Simulation summary

tetragonal InNaO [P4/mmm, no. 123] by RPBE -> mean density of states in a window of roughly ±0.2 eV centred on E<sub>F</sub> 0.214 states/eV per atom, arithmetic mean of the Voigt and Reuss shear moduli 29.71 GPa, polycrystalline Young's modulus (Hill) 71.13 GPa, single-crystal elastic constant C11 59.19 GPa, single-crystal elastic constant C12 14.17 GPa, single-crystal elastic constant C13 17.04 GPa
tetragonal CdSiBi<sub>2</sub> [P-4m2, no. 115] by LDA -> mean density of states in a window of roughly ±0.2 eV centred on E<sub>F</sub> 0.479 states/eV per atom
tetragonal LiBi [P4/mmm, no. 123], +2.4% [100] uniaxial strain by LDA -> mean density of states in a window of roughly ±0.2 eV centred on E<sub>F</sub> 0.315 states/eV per atom, mean Fermi speed 13.38 10⁵ m/s
MoGeC2 [P3m1], +4.5% uniaxial strain along [0001], other dimensions held by r2SCAN -> mean density of states in a window of roughly ±0.2 eV centred on E<sub>F</sub> 0.436 states/eV per atom
rhombohedral ZrVC<sub>2</sub> [R-3m, no. 166], in the TiVC<sub>2</sub> lattice by PBE -> mean density of states in a window of roughly ±0.2 eV centred on E<sub>F</sub> 0.376 states/eV per atom, mean Fermi speed 4.513 10⁵ m/s
tetragonal BaMnGe [P4/nmm, no. 129] by PBE -> mean density of states in a window of roughly ±0.2 eV centred on E<sub>F</sub> 0.508 states/eV per atom, maximum local spin moment 3.412 Bohr magnetons; vs measured: ordered moment = 3.7 μB (for Mn, by neutron diffraction)
HgPb2 [I4/mcm], on the lattice of RhPb2 by optB86b-vdW -> mean density of states in a window of roughly ±0.2 eV centred on E<sub>F</sub> 0.376 states/eV per atom
B33 ZrNi [Cmcm], -0.8% biaxial strain in the (001) plane by r2SCAN -> mean density of states in a window of roughly ±0.2 eV centred on E<sub>F</sub> 0.565 states/eV per atom, mean Fermi speed 3.468 10⁵ m/s, E(ε) − E(0) 1.255 meV per atom, ⟨σ<sub>∥</sub>⟩ (tension positive) -1.419 GPa